Calculated properties

r²SCAN predicts that orthorhombic AsCMo$_3$ (space group Cmcm) has a Θ$_D$ (elastic) of 384.5 K.
HISS predicts that orthorhombic Ga$_2$Ni$_2$Sr (space group Fddd) has a calculated band gap E$_g$ of 0.00 eV.
HLE16 gives triclinic As$_2$Cu$_3$Na$_3$S$_6$Se$_2$ (space group P1) a direction-averaged hole mass m$_h$ (harmonic mean) of 1.248 m0.
HSE06+D3 predicts that triclinic C$_{10}$H$_{14}$MgN$_4$O$_8$ (space group P-1) has an a of 5.254 angstrom, a b of 7.277 angstrom, a c-axis lattice parameter of 9.517 angstrom, a mass per unit volume of 1.665 g/cc, a mean nearest-neighbour (NN) spacing of 1.140 angstrom and a shortest H–X distance (X in the first shell) of 0.972 angstrom.
mBJ predicts that Zr3TiO8 (space group I-42m) (+1.6% biaxial strain in the (001) plane, other dimensions held) (remark: doubtful) has a direction-averaged hole mass m$_h$ (harmonic mean) of 2.056 m0.
SevenNet-0 (machine-learned potential) predicts that trigonal F$_6$MgPt (space group P-31c) has a Voigt–Reuss–Hill shear modulus of 24.22 GPa, an aggregate Young's modulus Y (VRH) of 60.12 GPa, an elastic stiffness constant C$_{11}$ of 56.15 GPa, an elastic stiffness constant C$_{12}$ of 20.39 GPa, an elastic stiffness constant C$_{13}$ of 30.86 GPa and an elastic stiffness constant C$_{33}$ of 84.12 GPa.
r²SCAN gives tetragonal AsTeU (space group I4/mmm) a magnetic moment per atom of 0.75 Bohr magnetons per atom. In experiments on it, the saturation moment per atom is 0.43 μB (magnetization).
HSE gives YTaN2O (space group P4mm) (at 10 GPa) a calculated minimum direct band gap of 2.196 eV, a direction-averaged hole mass m$_h$ (harmonic mean) of 0.438 m0, a Voigt–Reuss–Hill shear modulus of 71.96 GPa, an aggregate Young's modulus Y (VRH) of 192.9 GPa, an elastic stiffness constant C$_{11}$ of 358.1 GPa and an elastic stiffness constant C$_{12}$ of 159.8 GPa. In the lab, YTaN2O (alloy, Pnma) at ambient pressure shows a band gap of 2.1 eV (diffuse reflectance).
r²SCAN predicts that orthorhombic Cd$_2$HgPbSe$_4$ (space group Fmm2) has an average volume per atom of 31.6 Å^3/atom.
HSE gives rhombohedral BaGa$_2$GeO$_6$ (space group R-3) a formation energy of -2.17 eV per atom.
r²SCAN predicts that orthorhombic Al$_5$As$_8$Ga$_3$ (space group Pmm2) has an average volume per atom of 22.8 Å^3/atom.
r²SCAN gives rhombohedral C$_3$NbTaW$_2$ (space group R3m) an a of 3.082 angstrom, a c-axis lattice parameter of 30.21 angstrom, a mass per unit volume of 13.59 g/cc and a mean nearest-neighbour (NN) spacing of 2.159 angstrom.
revTPSS predicts that tetragonal O$_4$SiTi (space group I4$_1$/a) (ε_[110] = +3%, uniaxial) (remark: doubtful) has a m$_e$* of 3.59 m0.
GGA-PBEsol predicts that trigonal Ag$_3$Co$_4$Ir (space group P3m1) has a calculated band gap E$_g$ of 0.00 eV.
HSE gives monoclinic Ba$_2$Se$_3$SiTe (space group P2$_1$/m) (remark: doubtful) a direction-averaged hole mass m$_h$ (harmonic mean) of 0.734 m0.
r²SCAN predicts that cubic Co$_2$PbV (space group Fm-3m) has a bulk modulus B of 172 GPa.